When tetragonal NaFeP (P4/nmm) (external pressure of 4.5 GPa) is calculated with PBEsol, the electronic DOS in a window of about ±0.2 eV centered on the Fermi energy is 0.434 states/eV per atom.
When monoclinic MgBi2O4 (C2/m) (in the unit cell of CdBi2O4) is calculated with PBEsol, the computed lowest direct band-gap energy E_dir is 1.951 eV.
When orthorhombic SrRuO3 (Pnma) is calculated with PBEsol, the cell volume per atom is 11.9 Å^3/atom. Experimentally, it has a volume of 12.08 Å³/atom (diffraction).
We ran HSE06 on tetragonal W2RuPt (P4/mmm) and found that its average v_F is 8.551 10⁵ m/s.
We ran PBEsol on tetragonal TiNi5Cu2 (I4/mmm) (+1.6% equibiaxial strain in (001)) (remark: doubtful: the average over energy may be far from the value at the Fermi level itself, and can even change the other way) and found that its electronic DOS in a window of about ±0.2 eV centered on the Fermi energy is 0.679 states/eV per atom.
When V2Sn3Se10 (P-3m1) (at 8 GPa) is calculated with r2SCAN, the net spin moment is 0.16 Bohr magnetons per atom.
When trigonal MgCdZn4Te6 (P3m1) is calculated with PET-OMAD-S (machine-learned potential), the bulk modulus B_0 is 44 GPa.
We ran MS-PBEl on Sc5Sb (Cmmm) (at 0.5 GPa) and found that its computed band gap is 0.00 eV.